{"compound": "CuPd2In3", "space_group": "P4/mmm", "method": "HSE", "cell volume per atom [Å³/atom]": 17.4}
{"compound": "CaZnC2N4", "space_group": "R-3m", "system": "2 + 2 superlattice", "method": "GGA-PBEsol", "cell volume per atom [Å³/atom]": 12.3}
{"compound": "NbAuLi", "space_group": "Cmme", "system": "at 12 GPa", "method": "DFT-LDA", "cell volume per atom [Å³/atom]": 14.0}
{"compound": "cubic NbO", "space_group": "Pm3̄m, cubic", "system": "-0.5% uniaxial strain along [111]", "method": "LAK", "cell volume per atom [Å³/atom]": 12.9, "observed": "unstrained NbO (Pm-3m): volume = 12.44 Å³/atom (diffraction)"}
{"compound": "triclinic GaAlIn₂Se₆", "space_group": "P1, triclinic", "system": "at 4 GPa", "method": "r²SCAN+D3(BJ)-ATM", "cell volume per atom [Å³/atom]": 24.5}
{"compound": "rhombohedral Hg₃BeSeTe₃", "space_group": "R3m, rhombohedral", "method": "HSE", "cell volume per atom [Å³/atom]": 30.5}
{"compound": "monoclinic Zn₃CdSe₂Te₂", "space_group": "Pm, monoclinic", "method": "BEEF-vdW", "cell volume per atom [Å³/atom]": 28.7}
{"compound": "monoclinic Ga₂CuTi", "space_group": "C2/m, monoclinic", "method": "SOGGA11", "cell volume per atom [Å³/atom]": 15.4}
{"compound": "trigonal ZnSrLiF₆", "space_group": "P312, trigonal", "method": "HISS", "cell volume per atom [Å³/atom]": 13.4}
{"compound": "hexagonal LuHBrI", "space_group": "P6₃mc, hexagonal", "method": "HSE06+D3", "cell volume per atom [Å³/atom]": 23.7}
{"compound": "rhombohedral Au₂PdBa", "space_group": "R3̄m, rhombohedral", "method": "GGA-PBEsol", "cell volume per atom [Å³/atom]": 24.8}
{"compound": "half-Heusler SnRhNb", "method": "r²SCAN", "cell volume per atom [Å³/atom]": 19.6, "observed": "volume = 19.21 Å³/atom (diffraction)"}
{"compound": "hexagonal InCa₃AsO₃", "space_group": "P6₃/mmc, hexagonal", "method": "r²SCAN", "cell volume per atom [Å³/atom]": 22.6}
{"compound": "trigonal In₂Sc₃YN₆", "space_group": "P3m1, trigonal", "method": "PET-OMat-S (machine-learned potential)", "cell volume per atom [Å³/atom]": 12.5}
{"compound": "monoclinic BiBaBS₄", "space_group": "C2/m, monoclinic", "method": "r²SCAN", "cell volume per atom [Å³/atom]": 25.6, "observed": "volume = 24.76 Å³/atom (293 K, diffraction)"}
{"compound": "Sr2ZrO3F2", "space_group": "P4/nmm", "method": "r²SCAN", "cell volume per atom [Å³/atom]": 15.6}